Computed values

| crystal | space group | system | theory | remark | result | measured |
|---|---|---|---|---|---|---|
| Sr₄In₂Zn₆Sn₃Ge₅ | Fmm2 | +1.5% equibiaxial strain in (001) | HSE | - | computed bandgap 0.0 eV | - |
| Na2Fe2OSe2 | I4/mmm | spins 90° spiral | GGA-PBEsol | - | average nearest-neighbour interatomic distance 2.350 Å | - |
| C₄Se₆ | P2₁/c | - | rVV10 | doubtful | effective mass of electrons 1.36 m_e | - |
| Zr2CdAl | P4/mmm | - | SevenNet-l3i5 (machine-learned potential) | without LO-TO splitting | ω_max(Γ) 313 cm^-1 | - |
| GeH2Br2 | C2/m | on the lattice of GeH2Cl2 | MS2 | - | effective mass of electrons 0.41 m_e | - |
| MnCuZn₆ | P4/mmm | +1% equibiaxial strain in (001) | LDA | - | magnetic moment 0.4 μB/atom | - |
| Cr2OSBr2 | Pmmn | - | rVV10 | - | E_f -1.1 eV per atom | - |
| delafossite ScCuO₂ | R3̄m | +1.5% equibiaxial strain in (0001) | B1WC | - | computed direct band gap 3.678 eV | unstrained ScCuO2 (3-layer polytype, R-3m): optical gap = 3.88 eV (powder, UV-vis absorption spectra) |
| Au₂CdGeS₃Se | Cm | - | PBEsol+D3(BJ) | - | harmonic average of the effective mass of holes over crystal directions 0.398 m_e | - |
| Ti₃NbCu₂ | P4/mmm | +1.2% equibiaxial strain in (100) | GGA-PBEsol | doubtful | E(ε) − E(0) -0.139 meV per atom | - |
| CuGa₂PS₂ | I4̄m2 | +3% strain applied along the [001] axis | r²SCAN | - | effective mass of electrons 0.17 m_e | - |
| CsNa₂TaSe₃O | Cm | - | HSE | - | average volume per atom 30 A^3/atom | - |
| tantalum pentoxide | Pmma | - | HSE | - | computed direct band gap 4.031 eV | Ta2O5 (Amm2): band gap = 4.0 eV (powder, diffuse reflectance) |
| HgGa₄As₄S | R3m | -2.4% equibiaxial strain in (101̄0) | HSE | - | average volume per atom 23 A^3/atom | - |
| CoRhAu | P4/nmm | - | MACE-MPA-0 (machine-learned potential) | - | Hill-averaged shear modulus GH 54.22 GPa; Young's modulus (Voigt–Reuss–Hill average) 146.8 GPa; c11 270.1 GPa; c12 93.78 GPa; c13 140.2 GPa; c33 220.2 GPa | - |
| Co3Ni5 | P4/mmm | on the lattice of Co3Cu5 | r²SCAN | - | magnetic moment 1.1 μB/atom | - |
| C6FI2N3O6 | C2 | - | LDA | doubtful | effective mass of electrons 3.29 m_e | - |
| Sr₂Te₃ | P1̄ | - | GGA-PBEsol | doubtful | average electronic part of the relative permittivity 12.93; n_avg (long-wavelength limit, mean over directions) 3.596 | - |
| ZrMn₄In | F4̄3m | UUDD spin arrangement | HSE | doubtful: it includes the strain energy of another functional's geometry | energy difference ΔE with respect to the FM-initialised solution -106.9 meV per Mn atom | - |
| Tl2CdSiS4 | I-42m | - | WC | - | computed direct band gap 0.994 eV | - |
| IrCo₃Ni | Imm2 | -2% equibiaxial strain in (010) | SOGGA | - | magnetic moment 0.0 μB/atom | - |
| ZrS | P63/mmc | - | HSE | - | average volume per atom 17 A^3/atom | ZrS (P4/nmm): volume = 19.88 Å³/atom (diffraction) |
| nickel oxide | Fm3̄m | -0.8% equibiaxial strain in (001) | LDA | not the ground state | magnetic moment 0.0 μB/atom | - |
| CsTlRuF6 | F-43m | - | r²SCAN | - | DOS within ~0.2 eV of EF 0.911 states/eV per atom; spin polarization near the Fermi level -100 %; maximum local spin moment 1.552 μB | - |